First-principles data

When Au7Al in P-1 is calculated with hybrid DFT (HSE06) (remark: doubtful: it includes the strain energy of another functional's geometry), the enthalpy of formation is -0.12 eV per atom.
When AsS in P6_3/mmc, hexagonal is calculated with DFT (r2SCAN) (remark: doubtful: it includes the strain energy of another functional's geometry), the enthalpy of formation is 0.37 eV per atom. Experiment gives AsS (β, realgar) a formation enthalpy of -31 kJ/mol (298.15 K).
We ran DFT (r2SCAN) on Sc3As2Se in P63/mmc and found that its enthalpy of formation is -1.74 eV per atom.
We ran TM on Ni2TiHfSi2 in R3m, rhombohedral and found that its enthalpy of formation is -0.79 eV per atom.
We ran DFT (PBEsol) on V5MoRu4 in P4/mmm and found that its enthalpy of formation is -0.23 eV per atom.
When AlZnCo2Pd2Ti2 in P-4m2, tetragonal is calculated with r2SCAN+rVV10, the enthalpy of formation is -0.49 eV per atom.
We ran DFT (PBEsol) on Co4AsP3Te4 in Cm, monoclinic and found that its enthalpy of formation is -0.35 eV per atom.
We ran DFT (r2SCAN) on Os2Y in Fd-3m, cubic and found that its enthalpy of formation is -0.32 eV per atom. When Os2Y (P63/mmc) is measured, the formation enthalpy is -74.4 kJ/mol, or -0.257 eV/atom (powder, direct synthesis calorimetry at 1473 K).
When PbGeSi3 in Imm2 is calculated with vdW-DF2 (remark: doubtful: it includes the strain energy of another functional's geometry), the enthalpy of formation is 0.31 eV per atom.
We ran r2SCAN+D3(BJ) on PtMgO3 in P6_322, hexagonal and found that its enthalpy of formation is -1.39 eV per atom.
When VSn3N in C2/m, monoclinic is calculated with DFT (r2SCAN) (remark: doubtful: the cells may differ in a second way, such as a distortion that only some of them made, so their differences needn't come from the stated change), the enthalpy of formation is 0.02 eV per atom.
We ran r2SCAN+rVV10 on Sn3MoSe8 in P-3m1, trigonal (remark: doubtful: it includes the strain energy of another functional's geometry) and found that its enthalpy of formation is -0.38 eV per atom.
When IrFeMoGe in F-43m, cubic is calculated with PET-OMat-S (machine-learned potential) (remark: not the ground state), the enthalpy of formation is -0.05 eV per atom.
When Ga3B2As5 in Imm2, orthorhombic is calculated with DFT (r2SCAN), the enthalpy of formation is -0.18 eV per atom.
We ran DFT (PBEsol) on Ni3Ag in I4/mmm and found that its enthalpy of formation is 0.23 eV per atom.
We ran RPA@PBEsol on Ni2PtCoW2 in P4mm, tetragonal (remark: doubtful: it includes the strain energy of another functional's geometry) and found that its enthalpy of formation is 0.04 eV per atom.
We ran DFT (r2SCAN) on Ni4VHf in Pmmn, orthorhombic and found that its enthalpy of formation is -0.29 eV per atom.
When Ag3FrS2 in P-3m1, trigonal is calculated with hybrid DFT (HSE06), the enthalpy of formation is -0.52 eV per atom.
We ran DFT (r2SCAN) on tetragonal TiZn2O4 and found that its enthalpy of formation is -2.39 eV per atom. Experimentally, TiZn2O4 (P4322) has a formation enthalpy of -1649.8 kJ/mol (tetragonal, 298 K).
When AgGaSTe in P3m1 is calculated with r2SCAN+D3(BJ), the enthalpy of formation is 0.01 eV per atom.
When BaMgCu2P2 in P-3m1 is calculated with hybrid DFT (HSE06) (remark: doubtful: it includes the strain energy of another functional's geometry), the enthalpy of formation is -0.70 eV per atom.
When Hf3Zr3GeSi2 in P-62m, hexagonal is calculated with hybrid DFT (HSE06) (remark: doubtful: it includes the strain energy of another functional's geometry), the enthalpy of formation is -0.79 eV per atom.
When Be2CdMgSe4 in P3m1, trigonal is calculated with DFT (r2SCAN), the enthalpy of formation is -0.91 eV per atom.
When Ge2TeSe6 in P-31m, trigonal is calculated with rev-vdW-DF2, the enthalpy of formation is -0.08 eV per atom.
When ScSe4 in P4/mcc is calculated with DFT (PBEsol), the enthalpy of formation is -0.79 eV per atom.
We ran DFT (PBEsol) on SnZn4GeO8 in C2/m, monoclinic and found that its enthalpy of formation is -1.61 eV per atom.
We ran hybrid DFT (HSE06) on SnAu2SbBi2 in Cm (remark: doubtful: it relaxed to a cell whose proportions differ from the given one's by over 8%) and found that its enthalpy of formation is 0.00 eV per atom.
When V3CoGe2 in P3m1, trigonal is calculated with PET-OMat-S (machine-learned potential), the enthalpy of formation is -0.20 eV per atom.
We ran DFT (r2SCAN) on InFe6Si in R-3m, rhombohedral and found that its enthalpy of formation is 0.00 eV per atom.
We ran DFT (r2SCAN) on NaLiTa2S4 in P-3m1 and found that its enthalpy of formation is -1.43 eV per atom.
We ran LAK on In2MgGeN4 in Pmm2, orthorhombic (remark: doubtful: it includes the strain energy of another functional's geometry) and found that its enthalpy of formation is -0.15 eV per atom.
When Al4CuPt5 in P4/mmm, tetragonal is calculated with PET-OMat-S (machine-learned potential), the enthalpy of formation is -0.85 eV per atom.